According to DFT (PBEsol), orthorhombic PdAuAgIn in Pmmm (remark: without LO-TO splitting) has a highest zone-center phonon of 171 cm⁻¹. According to DFT (PBEsol), rhombohedral Ca₂Pt₃Ag in R3̄m has a phonon-limited resistivity at 300 K of 21.5 μΩ cm. At the DFT (r2SCAN) level, orthorhombic GaAl₃AsSb₃ in Amm2 (at 2 gigapascals) (remark: without LO-TO splitting) shows a highest zone-center phonon of 365 cm⁻¹. According to DFT (PBEsol), triclinic CaInGaTe₂S₂ in P1 (remark: without LO-TO splitting) has a highest zone-center phonon of 342 cm⁻¹. At the DFT (LDA) level, rhombohedral CaTlSeCl in R3m (at the lattice parameters of CaTlSeBr) shows a calculated smallest direct gap of 2.378 eV. According to hybrid DFT (HSE06), tetragonal Nb₂VMn₃ in P4/mmm (+2% isotropic strain within the (110) plane) has a lowest optical phonon at the zone centre (negative if imaginary) of 108.9 cm⁻¹. At the HSEsol level, tetragonal Nb₄N₅ in I4/m (+1.5% strain applied along the [100] axis) shows a calculated band gap of 0.00 eV. At the DFT (PBEsol) level, Ba3Sr3O2S4 in Cm shows a bulk modulus of 51 GPa. At the DFT (r2SCAN) level, monoclinic Ge₃HfO₈ in P2/m shows an elastic Debye temperature of 665.7 K. At the HISS level, tetragonal Mg₂Y₆Ga₃Si in I4mm (-0.8% isotropic strain within the (001) plane) shows a density of states within about 0.4 eV of the Fermi level of 0.460 states/eV per atom, an energy relative to the unstrained cell of 1.049 meV/atom and a mean in-plane stress, positive in tension of -0.755 GPa. According to DFT (LDA), orthorhombic VW₃CN₃ in Pmm2 has a volume of 9.6 Å³ per atom. According to PET-MAD-S 1.6 (machine-learned potential), Co4ZrTaSi4 in Cmmm (+1.6% biaxial strain in the (001) plane) (remark: without LO-TO splitting) has a highest zone-center phonon of 523 cm⁻¹. At the DFT (r2SCAN) level, rhombohedral ordered Cd₀.₅Zn₀.₅S in R3m (uniaxial [0001] strain of -2.4%, laterally clamped) shows an energy relative to the unstrained cell of 5.477 meV/atom and a uniaxial stress, positive in tension of -3.072 GPa. According to DD-r²SCANH, 8H-SiC in P6₃mc (-1.5% strain applied along the [0001] axis) has a calculated band gap of 2.89 eV. In experiments on unstrained SiC (8H, P63mc), the band gap is 2.86 eV (indirect, exciton gap). According to DFT (PBEsol), orthorhombic ZnCd₃Se₂Te₂ in Amm2 has a transverse speed of sound in a polycrystal of 1.692 km/s and an elastic Debye temperature of 183.3 K. According to LAK, tetragonal Ca₂AgIn in P4/mmm (remark: doubtful) has a mean Fermi velocity of 5.509 10⁵ m/s. At the DFT (PBEsol) level, IrAgCu6 in P4/mmm shows a volume of 12.4 Å³ per atom. According to PBEsol+DMFT, Cu3Au-type CrPt₃ has a largest lasting moment of a d shell in the paramagnet of 3.512 μB and a largest instantaneous moment of a d shell of 3.758 μB. According to DFT (PBEsol), CdMnCr4Se8 in F-43m (on the lattice of MgMnCr4Se8) has a largest spin moment on one atom of 4.121 μB. At the hybrid DFT (HSE06) level, cubic VFeSb shows a calculated band gap of 1.46 eV. At the rVV10 level, trigonal TiNb₃S₅Se₃ in P3m1 shows a volume of 21.1 Å³ per atom. According to PET-MAD-S 1.6 (machine-learned potential), Mg2AgHg3 in R-3m has an elastic constant C11 of 53.73 GPa, an elastic constant C12 of 52.39 GPa, an elastic constant C13 of 46.15 GPa, an elastic constant C33 of 98.50 GPa, an elastic constant C44 of 9.11 GPa and a highest zone-centre vibration of the computed cell of 209.6 cm⁻¹. At the rSCAN level, L21 TiFe₂Al shows a calculated band gap of 0.00 eV. At the hybrid DFT (HSE06) level, orthorhombic In₃GaAl₂Sb₆ in Pmm2 shows a calculated smallest direct gap of 0.890 eV. According to DFT (PBEsol), Be4SO3 in Amm2 (+2% biaxial strain in the (001) plane) has a volume of 9.1 Å³ per atom. At the r²SCAN+D3(BJ) level, SiAsS in P-1 (+2.4% uniaxial strain along [100]) (remark: without LO-TO splitting) shows a highest zone-center phonon of 542 cm⁻¹. According to hybrid DFT (HSE06), K2NiF4-type Ba₂SnO₄ (uniaxial [110] strain of +2%, laterally clamped) has a calculated smallest direct gap of 4.544 eV. At the DFT (PBEsol) level, triclinic InFeF₆ in P1̄ (-0.5% strain applied along the [112̄0] axis) shows a volume of 14.1 Å³ per atom. At the AM05 level, orthorhombic NiCu₃ in Cmmm shows a density of states within about 0.2 eV of the Fermi level of 0.537 states/eV per atom, a mean Fermi velocity of 4.702 10⁵ m/s and an energy relative to the I4/mmm structure of -3.85 meV/atom. At the DFT (r2SCAN) level, monoclinic ordered Si₀.₅Ge₀.₅ in P2₁ (-1% strain applied along the [100] axis) (remark: without LO-TO splitting) shows a highest zone-center phonon of 476 cm⁻¹. Measurements on Si0.5Ge0.5 (diamond-type random alloy, Fd-3m) find a highest zone-centre phonon of 490 cm⁻¹ (film, 300 K, Raman scattering). According to DFT (LDA), h-BN in P6₃/mmc (applied [112̄0]–[0001] shear of +1.2%) (remark: doubtful: differences from other cells or methods may come from unequal k-meshes, smearings or other settings; without LO-TO splitting) has a highest zone-center phonon of 1378 cm⁻¹. In the lab, unstrained BN (hexagonal, AA' stacking, P63/mmc) shows a highest zone-centre phonon of 1366 cm⁻¹ (Raman spectroscopy). According to HSE12s+SOC, tetragonal W₂Ag₂CuAl₃ in P4mm has a density of states within about 0.2 eV of the Fermi level of 0.356 states/eV per atom.